First-principles data

formula, space group, system, functional, remark, result, measured
"Ge-doped o-ZrO2 (Pca2₁) at 6.25% of the cation sites, with the dopants layered in successive adjacent cation planes perpendicular to b", -, "Zr30Ge2O64 periodic cell, no epitaxial constraint, relaxed lattice", PBEsol, not checked against measurements, unit-cell dimension a 5.270 Å; unit-cell dimension along the b axis 5.041 Å; unit-cell edge c 5.063 Å, -
zinc blende AlN with compensating vacancies on 4.17% of the cation sites and compensating vacancies on 4.17% of the N sites, -, "stress-free, Al46N46 cell", PBEsol, -, unit-cell dimension a 4.393 Å, -
Ca-Ti co-doped wurtzite AlN with 16.7% Ca and 16.7% Ti on the cation sites, -, "(0001) film, biaxial strain ε = -3%, one quasi-random cation arrangement in an Al32Ca8Ti8N48 cell", r2SCAN, not checked against measurements, unit-cell dimension a 3.157 Å; unit-cell edge c 5.245 Å, -
"Ca/Zr co-doped zinc-blende GaN (12.5% Ca and 12.5% Zr, as fractions of cation sites)", -, "stress-free, Ga36Ca6Zr6N48 SQS supercell, one configuration", r2SCAN+rVV10, not checked against measurements, unit-cell dimension a 4.642 Å, -
hcp Na, -, -, r2SCAN, -, length of lattice vector a 3.764 Å; unit-cell edge length c 6.146 Å, "a = 3.767, c = 6.154 Å (α, hP2, below 36 K)"
Si-doped polar orthorhombic ZrO2 (Pca2₁) with Si on 6.25% of cation sites, -, "(111) film, biaxial strain ε = +1%, one quasi-random cation arrangement in a Zr30Si2O64 cell", r2SCAN+rVV10, not checked against measurements; the polar phase is strongly distorted, unit-cell dimension a 5.297 Å; unit-cell dimension along the b axis 5.080 Å; unit-cell edge c 5.067 Å, -
Ce-doped polar orthorhombic HfO2 (Pca2₁) with Ce on 6.25% of cation sites, -, "(111) film, biaxial strain ε = -2%, one quasi-random cation arrangement in a Hf30Ce2O64 cell", r2SCAN, not checked against measurements, unit-cell dimension a 5.216 Å; unit-cell dimension along the b axis 5.027 Å; unit-cell edge c 5.064 Å, -
hafnium-doped wurtzite Al0.75Sc0.25N (12.5% of the cation sites) with 4.17% compensating cation vacancies, -, "stress-free, Al28Sc12Hf6N48 SQS supercell, one configuration", r2SCAN, not checked against measurements, unit-cell dimension a 3.333 Å; unit-cell edge c 4.855 Å, -
RhAl, Pm-3m, -, r2SCAN, -, length of lattice vector a 2.976 Å, a = 2.981 Å (B2)
wurtzite Zn0.67Mg0.33O with Sn on 4.17% of the cation sites and compensating vacancies on 4.17% of the cation sites, -, "stress-free, one quasi-random Zn28Mg16Sn2O48 cell", PBEsol, not checked against measurements, unit-cell dimension a 3.291 Å; unit-cell edge c 5.044 Å, -
rock-salt AlN co-doped with 4.17 at.% Mg and 4.17 at.% Zr (cation basis), -, "stress-free, Al44Mg2Zr2N48 SQS supercell, one configuration", PBEsol, not checked against measurements, unit-cell dimension a 4.090 Å, -
"Ga-doped layered hexagonal Al0.67Sc0.33N (8.33% of cation sites, layers held flat)", -, "in-plane lattice fixed to that of wurtzite (0001) at +2% biaxial strain, one Al28Sc16Ga4N48 special quasirandom structure", PBEsol, not checked against measurements, unit-cell dimension a 3.337 Å; unit-cell edge c 4.415 Å, -
anatase-type TiO2 doped with 1 Ti-site Mg and 2 O-site F per 16 formula units, -, "most stable configuration found, fully relaxed cell, C2 symmetry, ideal anatase axes with a ≤ b", PBEsol, not checked against measurements, length of lattice vector a 3.778 Å; length of lattice vector b 3.778 Å; cell parameter along the c axis 9.576 Å; volume per formula unit 34.17 Å3, -
Ti-doped polar orthorhombic ZrO2 (Pca2₁) with Ti on 6.25% of cation sites, -, "(001) film, biaxial strain ε = -1%, one quasi-random cation arrangement in a Zr30Ti2O64 cell", PBEsol, not checked against measurements, unit-cell dimension a 5.196 Å; unit-cell dimension along the b axis 4.980 Å; unit-cell edge c 5.087 Å, -
"Pca2₁ HfO2 with 6.25% Ca on cation sites, compensated by vacancies on 3.12% of O sites", -, "stress-free, Hf30Ca2O62 SQS supercell, one configuration", LDA, not checked against measurements, unit-cell dimension a 5.190 Å; unit-cell dimension along the b axis 4.981 Å; unit-cell edge c 5.038 Å, -
strontium- and tantalum-doped TiO2 anatase (1 Sr and 2 Ta in place of titanium in 16 formula units), -, "most stable configuration found, fully relaxed cell, C2 symmetry, ideal anatase axes with a ≤ b", PBEsol, not checked against measurements, "length of lattice vector a 3.790 Å; length of lattice vector b 3.790 Å; cell parameter along the c axis 10.121 Å; volume per formula unit 36.34 Å3; max(abs(α − 90°), abs(β − 90°), abs(γ − 90°)) 0.2 deg", -
rock salt GaN with Zn on 25% of the cation sites and Ti on 25% of the cation sites, -, "stress-free, one quasi-random Ga24Zn12Ti12N48 cell", PBEsol, not checked against measurements, unit-cell dimension a 4.253 Å, -
"Mg/Hf co-doped zinc-blende AlN (25% Mg and 25% Hf, as fractions of cation sites)", -, "stress-free, Al24Mg12Hf12N48 SQS supercell, one configuration", PBEsol, not checked against measurements, unit-cell dimension a 4.594 Å, -
In-substituted GaN in the rocksalt structure (In cation-site fraction 4.17%), -, "stress-free, Ga46In2N48 SQS supercell, one configuration", r2SCAN+rVV10, not checked against measurements, unit-cell dimension a 4.231 Å, -
"Pca2₁ Hf0.5Zr0.5O2 with 12.5% Y on cation sites, compensated by vacancies on 3.12% of O sites", -, "stress-free, Hf14Zr14Y4O62 SQS supercell, one configuration", HSE06, not checked against measurements, unit-cell dimension a 5.262 Å; unit-cell dimension along the b axis 5.084 Å; unit-cell edge c 5.131 Å, -
"Sr-doped layered hexagonal ZnO (8.33% of cation sites, layers held flat)", -, "stress-free, Zn44Sr4O48 SQS supercell, one configuration", r2SCAN, not checked against measurements, unit-cell dimension a 3.475 Å; unit-cell edge c 4.572 Å, -
wurtzite GaN with 4.17% B on the cation sublattice, -, "stress-free, Ga46B2N48 SQS supercell, one configuration", r2SCAN+rVV10, not checked against measurements, unit-cell dimension a 3.151 Å; unit-cell edge c 5.134 Å, -
LiPtAl2, "Fm-3m, no. 225", -, RPBE, -, length of lattice vector a 6.130 Å, a = 5.991 Å (diffraction)
rock salt Al0.75Sc0.25N with compensating vacancies on 4.17% of the cation sites and compensating vacancies on 4.17% of the N sites, -, "stress-free, Al34Sc12N46 SQS supercell, one configuration", LDA, -, unit-cell dimension a 4.150 Å, -
wurtzite AlN with 8.33% Y on the cation sublattice, -, "stress-free, Al44Y4N48 SQS supercell, one configuration", r2SCAN+rVV10, not checked against measurements, unit-cell dimension a 3.166 Å; unit-cell edge c 5.020 Å, -
Ti-doped polar orthorhombic HfO2 (Pca2₁) with Ti on 6.25% of cation sites, -, "(111) film, biaxial strain ε = -2%, one quasi-random cation arrangement in a Hf30Ti2O64 cell", r2SCAN+rVV10, not checked against measurements, unit-cell dimension a 5.174 Å; unit-cell dimension along the b axis 4.961 Å; unit-cell edge c 4.994 Å, -
C15 CaPd2, -, -, r2SCAN, -, length of lattice vector a 7.669 Å, a = 7.665 Å (powder)
polar orthorhombic (Pca21) ZrO2 with N on 3.12% of the anion sites and compensating vacancies on 1.56% of the O sites, -, "(111) film at -2% biaxial strain, Zr32O61N2 cell", r2SCAN, not checked against measurements, unit-cell dimension a 5.235 Å; unit-cell dimension along the b axis 5.052 Å; unit-cell edge c 5.084 Å, -
"layered hexagonal (held flat) AlN with La on 8.33% of the cation sites, with the dopants filling adjacent basal planes in turn", -, "stress-free, Al44La4N48 cell", LDA, not checked against measurements, unit-cell dimension a 3.356 Å; unit-cell edge c 4.289 Å, -
wurtzite GaN with 16.7% Sc on the cation sublattice, -, "(0001) film, biaxial strain ε = +1%, one quasi-random cation arrangement in a Ga40Sc8N48 cell", r2SCAN+rVV10, not checked against measurements, unit-cell dimension a 3.267 Å; unit-cell edge c 5.157 Å, -
NiGa5, "I4/mcm, no. 140", -, r2SCAN, -, length of lattice vector a 6.276 Å; unit-cell edge length c 9.598 Å, -
disordered fcc Al0.917Si0.083 alloy, -, -, r2SCAN, -, a-axis length 3.978 Å; mean Al-Al bond length 2.816 Å; mean Al-Si bond distance 2.797 Å; mean Si-Si bond length 2.830 Å, -